Calculated properties

Formula; Space group; System; Functional; Remark; Result; measured
Fe₂PBr; R3̄m, no. 166; -; GGA-PBE; -; "mean Fermi velocity 1.297 10⁵ m/s; largest spin moment on one atom 1.181 μB"; -
Ba₃HfTi₂O₉; Pmm2, no. 25; biaxial ε_∥ = +0.8%, (001) plane; r²SCAN; -; "longest distance from Hf to its first shell of neighbours 2.124 Å; strain normal to the (001) plane -0.649 %"; -
ordered Ge₀.₇₅Si₀.₂₅; R3m, no. 160; -; Tersoff (force field); -; volume 21.9 Å³/atom; -
GaAlAs2; P-4m2; -1.5% biaxial strain in the (001) plane; HSE06@PBE; -; calculated band gap 1.93 eV; -
GaAl₂BN₄; Cm, no. 8; -; GGA-PBEsol; -; "lattice constant a 11.01 Å; lattice constant b 3.006 Å; lattice constant c 5.189 Å; density 4.157 g/cm³; mean distance to the nearest neighbour 1.737 Å; β of the conventional cell 117.5 °"; -
wurtzite BeO; P63mc; -; AM05; -; volume 6.9 Å³/atom; volume = 6.90 Å³/atom (diffraction)
AlF3; Pm-3m; -; GGA-PBEsol; -; electron effective mass 0.56 m_e; -
Rb2SbNbO6; Fm-3m; -; rSCAN; -; volume 13.2 Å³/atom; -
ScTiN₂; P4/mmm, no. 123; under 5 GPa pressure; GGA-PBEsol; -; volume 10.0 Å³/atom; -
CoCu₂Ag₃In₆; P2/m, no. 10; -; GGA-PBE; -; formation energy 0.04 eV/atom; -
Cu₂HgSiSe₄; I4̄, no. 82; -; PET-MAD-S 1.6 (machine-learned potential); -; elastic constant C44 31.58 GPa; -
TiVSiGe; Pm, no. 6; biaxial ε_∥ = +1.6%, (010) plane; r²SCAN; -; "density of states within about 0.2 eV of the Fermi level 0.564 states/eV per atom; mean Fermi velocity 3.743 10⁵ m/s"; -
Pt₃Fe; Pm3̄m, no. 221; at the lattice parameters of Ni₃Fe; DFT-LDA; -; "density of states within about 0.2 eV of the Fermi level 1.193 states/eV per atom; largest spin moment on one atom 0.000 μB"; unstrained Pt3Fe (phase not stated): ordered moment = 3.3 μB (for Fe)
Hg5S4Se; I-4m2; -; PET-OMat-S (machine-learned potential); without LO-TO splitting; highest zone-center phonon 247 cm-1; -
LaAlO₃; Imma, no. 74; -; r²SCAN; doubtful: it includes the strain energy of another functional's geometry; formation energy -3.69 eV/atom; LaAlO3 (perovskite, R-3c): formation enthalpy = -1801.6 kJ/mol (298 K)
ZrTe₂; -; 2D sheet; GGA-PBEsol; -; work function 4.89 eV; -